{"formula": "Li1 Na1 Te4 Zn3", "sg": "F-43m, #216", "case": "(2+2) SL", "xc": "LDA", "V/N [A^3/atom]": 26}
{"formula": "O1 S1 Zr2", "sg": "P-6m2, #187", "xc": "optB88-vdW", "V/N [A^3/atom]": 15}
{"formula": "C1 N1 Ti4", "sg": "I-4m2, #119", "xc": "PBEsol", "V/N [A^3/atom]": 13}
{"formula": "ordered MgSe0.5S0.5", "sg": "P4/nmm, #129", "case": "(2+2) SL", "xc": "PBE", "V/N [A^3/atom]": 20}
{"formula": "C4 Ta1 Ti1 V2", "sg": "P2/m, #10", "case": "(1+1) SL", "xc": "SevenNet-l3i5 (machine-learned potential)", "V/N [A^3/atom]": 10}
{"formula": "HfTiSi2O8", "sg": "Cmmm", "case": "2 + 2 superlattice", "xc": "PBEsol", "V/N [A^3/atom]": 10}
{"formula": "A-type Y2O3", "measured": "Y2O3 (Ia-3): volume = 14.91 Å³/atom (diffraction)", "xc": "PBE", "V/N [A^3/atom]": 14}
{"formula": "SnSiGe2", "sg": "P-4m2", "xc": "PET-MAD-S 1.6 (machine-learned potential)", "V/N [A^3/atom]": 25}